DFT results

Y6Co4NiPd [I4/mmm], [100] axis strained uniaxially by -2.4% by r2SCAN -> unit-cell parameter c 20.47 Å, mass density 6.617 g cm⁻³, average nearest-neighbour interatomic distance 2.888 Å, distance from palladium to the closest atom in its first coordination shell 2.936 Å, d_max from Pd to its first coordination shell 2.993 Å, mean strain normal to the load axis 0.661 %
AlP [P42/mnm], -1.5% biaxial strain in the (100) plane by r2SCAN -> unit-cell parameter c 3.840 Å, mass density 2.271 g cm⁻³, average nearest-neighbour interatomic distance 2.340 Å, distance from aluminum to the closest atom in its first coordination shell 2.340 Å, d_max from Al to its first coordination shell 2.387 Å, strain perpendicular to the (100) plane 1.595 % [lab value: unstrained AlP (zincblende, F-43m): density 2.42 g/cm³ (298 K)]
TlCoCl3 (thallium cobalt trichloride) [P63/mmc], (10-10)-plane biaxial strain: -1.6% by PBEsol -> unit-cell parameter c 5.601 Å, mass density 5.535 g cm⁻³, average nearest-neighbour interatomic distance 2.561 Å, distance from cobalt to the closest atom in its first coordination shell 2.364 Å, d_max from Co to its first coordination shell 2.380 Å, strain perpendicular to the (10-10) plane 1.246 % [lab value: unstrained TlCoCl3 (P63/mmc): a = 6.907, c = 5.981 Å (X-ray powder photographs)]
FeRh3Al2 [P4/mmm], [100] axis strained uniaxially by -1.5% by r2SCAN -> unit-cell parameter c 9.045 Å, mass density 8.780 g cm⁻³, average nearest-neighbour interatomic distance 2.568 Å, distance from iron to the closest atom in its first coordination shell 2.598 Å, d_max from Fe to its first coordination shell 2.598 Å, mean strain normal to the load axis 0.474 %
NiCu3In2 [P-3m1], (10-10)-plane biaxial strain: +2.4% by r2SCAN -> unit-cell parameter c 5.549 Å, mass density 9.052 g cm⁻³, average nearest-neighbour interatomic distance 2.622 Å, distance from indium to the closest atom in its first coordination shell 2.624 Å, d_max from In to its first coordination shell 3.228 Å, strain perpendicular to the (10-10) plane -2.542 %
RbBrF6 (rubidium hexafluoridobromate(V)) [R-3m], (10-10)-plane biaxial strain: -1.5% by HSE06 -> unit-cell parameter c 7.690 Å, mass density 3.352 g cm⁻³, average nearest-neighbour interatomic distance 2.005 Å, distance from fluorine to the closest atom in its first coordination shell 1.859 Å, d_max from F to its first coordination shell 1.860 Å, strain perpendicular to the (10-10) plane 1.397 %
In4NPAs2 [P3m1], +1.5% biaxial strain in the (10-10) plane by r2SCAN -> unit-cell parameter c 13.67 Å, mass density 5.482 g cm⁻³, average nearest-neighbour interatomic distance 2.443 Å, distance from indium to the closest atom in its first coordination shell 2.176 Å, d_max from In to its first coordination shell 2.677 Å, strain perpendicular to the (10-10) plane -1.320 %
Zr2Ag3 [P4/nmm], (100)-plane biaxial strain: +2% by r2SCAN -> unit-cell parameter c 15.95 Å, mass density 8.625 g cm⁻³, average nearest-neighbour interatomic distance 2.900 Å, distance from silver to the closest atom in its first coordination shell 2.852 Å, d_max from Ag to its first coordination shell 3.585 Å, strain perpendicular to the (100) plane -3.047 %
rhombohedral potassium metaniobate, [1-100] axis strained uniaxially by +1% by r2SCAN (remark: doubtful: the cells may differ in a second way, such as a distortion that only some of them made, so their differences needn't come from the stated change) -> unit-cell parameter c 6.956 Å, distance from niobium to the closest atom in its first coordination shell 1.868 Å, d_max from Nb to its first coordination shell 2.201 Å, mean strain normal to the load axis -0.403 %
CaCuGa6 [P4/mmm] by PBEsol (remark: doubtful) -> unit-cell parameter c 7.777 Å
Pd2Tl3 [P-3m1], -2.4% biaxial strain in the (10-10) plane by r2SCAN -> unit-cell parameter c 5.515 Å, mass density 12.51 g cm⁻³, average nearest-neighbour interatomic distance 2.764 Å, distance from palladium to the closest atom in its first coordination shell 2.746 Å, d_max from Pd to its first coordination shell 3.246 Å, strain perpendicular to the (10-10) plane 3.532 %
N [P42/mnm], at 1 GPa by HSE06+D3 -> unit-cell parameter c 5.080 Å, mass density 1.287 g cm⁻³, average nearest-neighbour interatomic distance 1.101 Å [lab value: N2 (solid) at ambient pressure: density 1 g/cm³]